When Al2Ge2O7 (C2/c) is calculated with r2SCAN, the density is 4.10 g/cm³, the energy above competing phases is 28 meV/atom and the cohesive energy is 5.64 eV/atom. We ran r2SCAN+U on RbNaCoO3 (Cmcm) and found that its net moment is 0.00 μB/atom. We ran r2SCAN+U on LiFeF4 (P2/c) and found that its density is 3.60 g/cm³ and its energy above competing phases is 6 meV/atom. When Cr2Te3 (P-31c) is calculated with PBE, the largest atomic moment is 3.14 μB, the magnetisation is 0.56 T, the size of the spin polarisation at Fermi level is 83 % and the lead of parallel spins over the best other order is 7 meV per magnetic atom. In the lab, it shows an ordered moment of 2.6 μB (trigonal, Cr-deficient NiAs-type, for Cr, neutron diffraction) and a net moment of 0.8 μB/atom (from magnetisation measurements). When Li4Ag2In (P2/m) is calculated with r2SCAN+rVV10, the density is 5.12 g/cm³, the energy above competing phases is 33 meV/atom, the cohesive energy is 2.40 eV/atom and the states at Fermi level is 0.27 per eV per atom. When LaFeSi2 (Cmcm) is calculated with r2SCAN, the largest atomic moment is 2.28 μB, the magnetisation is 0.00 T, the size of the spin polarisation at Fermi level is 0.0 % and the lead of parallel spins over the best other order is -22 meV per magnetic atom. When LaYPd6 (Fm-3m) is calculated with r2SCAN, the net moment is 0.00 μB/atom. We ran r2SCAN on YbMgGa (P-62m) and found that its energy of formation is -0.46 eV/atom. When TaVGe (P4/nmm) is calculated with r2SCAN, the energy of formation is -0.43 eV/atom. We ran HSEsol on Cs2NaAgCl6 (I4/mmm) and found that its calculated least direct gap is 1.41 eV, its density is 3.49 g/cm³ and its energy above competing phases is 58 meV/atom. We ran r2SCAN+D4 on ZrCl4 (P2/c) and found that its density is 2.74 g/cm³ and its energy above competing phases is -448 meV/atom. When it is measured, the density is 2.803 g/cm³ (monoclinic, 288 K). We ran G0W0 from r2SCAN (with r2SCAN's spin-orbit coupling added) on Li2ZnSnSe4 (Pc) and found that its calculated least direct gap by G0W0 with spin-orbit coupling is 3.03 eV and its calculated excess of the least direct gap over the band gap by G0W0 with spin-orbit coupling is 0.00 eV. We ran r2SCAN on Sr2YAgSe4 (C2/m) and found that its net moment is 0.00 μB/atom. We ran r2SCAN+U on FeO (Ama2) and found that its calculated band gap is 1.08 eV. We ran r2SCAN on LaPdO3 (R-3) and found that its energy of formation is -1.88 eV/atom. We ran r2SCAN on Li12BaSr4 (P-6m2) and found that its largest atomic moment is 0.12 μB, its magnetisation is 0.02 T, its size of the spin polarisation at Fermi level is 0.0 % and its lead of parallel spins over the best other order is 11.2 meV per magnetic atom. We ran HSE06 on Mg2ZrBr6 (P21/m) and found that its calculated least direct gap is 0.92 eV. When Zr2RuIn8 (P4/mmm) is calculated with r2SCAN, the bulk modulus is 89 GPa. We ran r2SCAN on Zr2TaB6 (P6/mmm) and found that its energy of formation is -0.94 eV/atom. We ran r2SCAN on Cs2PdICl5 (I4mm) and found that its energy of formation is -1.36 eV/atom. When cuprite (Cu2O) is calculated with r2SCAN, the density is 6.21 g/cm³ and the cohesive energy is 4.03 eV/atom. In experiments on Cu2O (Pn-3m), the density is 6.1 g/cm³ and the cohesive energy is 1094.4 kJ/mol (298 K). When Na2OsSbO6 (R32) is calculated with r2SCAN+rVV10, the largest atomic moment is 1.08 μB, the magnetisation is 0.00 T and the lead of parallel spins over the best other order is -262 meV per magnetic atom. When SrAg3In2 (P6/mmm) (non-spin-polarized) is calculated with r2SCAN, the energy of formation is -0.26 eV/atom. When HfPtSn (F-43m) (non-spin-polarized) is calculated with r2SCAN, the volume is 21.3 Å³/atom. Measurements on HfPtSn (F-43m) find a volume of 20.94 Å³/atom (diffraction). When Ca2Rh5B4 (Fmmm) is calculated with r2SCAN, the energy of formation is -0.69 eV/atom. When NiMn2TiO6 (R3) (transition: Curie) is calculated with r2SCAN+rVV10 fit to orders, mean field, the mean-field Curie temperature by the fit to orders is 289 K. We ran r2SCANh on Cu4B12S7 (F4132) and found that its net moment is 0.00 μB/atom. We ran r2SCAN+U on Ba6Cr5Ge5O24 (I41/a) (remark: the magnetic order is undecided) and found that its largest atomic moment is 2.51 μB, its magnetisation is 0.22 T and its lead of parallel spins over the best other order is -6 meV per magnetic atom. When LaAgAs2 (P4/nmm) is calculated with r2SCAN+rVV10, the density is 7.37 g/cm³, the energy above competing phases is 20 meV/atom, the cohesive energy is 4.32 eV/atom and the states at Fermi level is 0.20 per eV per atom. We ran DD-r2SCANH with spin-orbit coupling on beta-Ge3N4 (P63/m) and found that its excess of the least direct gap over the band gap by DD-r2SCANH is 0.00 eV. We ran PBE on NdCrO4 (I41/amd) and found that its shear modulus is 38 GPa and its Young's modulus is 101 GPa. We ran r2SCAN on Nd2PdAs2 (P63/mmc) and found that its energy of formation is -1.52 eV/atom.